{"compound": "C6H6CdN4", "space_group": "P-1", "method": "r2SCAN+rVV10", "∂E_g/∂p [meV/GPa]": -154, "computed bandgap volume deformation potential α_V [eV]": 1.69, "computed volume deformation potential of the minimum direct band gap [eV]": 1.57, "B [GPa]": 11.0}
{"compound": "OsNa2O4", "space_group": "P-62m", "method": "r2SCAN", "∂E_g/∂p [meV/GPa]": -6.3, "computed bandgap volume deformation potential α_V [eV]": 0.44, "computed volume deformation potential of the minimum direct band gap [eV]": 0.17, "B [GPa]": 70.2, "expt.": "bulk modulus 42.8 GPa (hexagonal, powder, 300 K, high-pressure XRD equation of state)"}
{"compound": "Nb2Zr6O17", "space_group": "C2", "method": "r2SCAN", "∂E_g/∂p [meV/GPa]": 2.5, "computed bandgap volume deformation potential α_V [eV]": -0.45, "B [GPa]": 185}
{"compound": "BaSnP2O8", "space_group": "C2/m", "method": "r2SCAN", "∂E_g/∂p [meV/GPa]": 73.8, "computed bandgap volume deformation potential α_V [eV]": -4.31, "computed volume deformation potential of the minimum direct band gap [eV]": -3.76, "B [GPa]": 58.3}
{"compound": "CaZn2P2O8", "space_group": "P-1", "method": "r2SCAN", "∂E_g/∂p [meV/GPa]": 48.1, "computed bandgap volume deformation potential α_V [eV]": -3.16, "computed volume deformation potential of the minimum direct band gap [eV]": -3.60, "B [GPa]": 65.7}
{"compound": "In3AuAg3O8", "space_group": "P-1", "method": "r2SCAN", "∂E_g/∂p [meV/GPa]": 13.7, "computed bandgap volume deformation potential α_V [eV]": -1.20, "normalized volume derivative of the magnetic moment, (V/M)(dM/dV)": -0.10, "B [GPa]": 87.1}
{"compound": "V5Se4S4", "space_group": "C2/m", "method": "r2SCAN", "∂E_g/∂p [meV/GPa]": -2.7, "computed bandgap volume deformation potential α_V [eV]": 0.19, "computed volume deformation potential of the minimum direct band gap [eV]": 0.01, "normalized volume derivative of the magnetic moment, (V/M)(dM/dV)": 0.35, "B [GPa]": 69.5}
{"compound": "Ni2LaO4", "space_group": "C2/c", "method": "r2SCAN+U", "∂E_g/∂p [meV/GPa]": -1.0, "computed bandgap volume deformation potential α_V [eV]": 0.15, "computed volume deformation potential of the minimum direct band gap [eV]": 0.17, "normalized volume derivative of the magnetic moment, (V/M)(dM/dV)": 0.16, "B [GPa]": 141}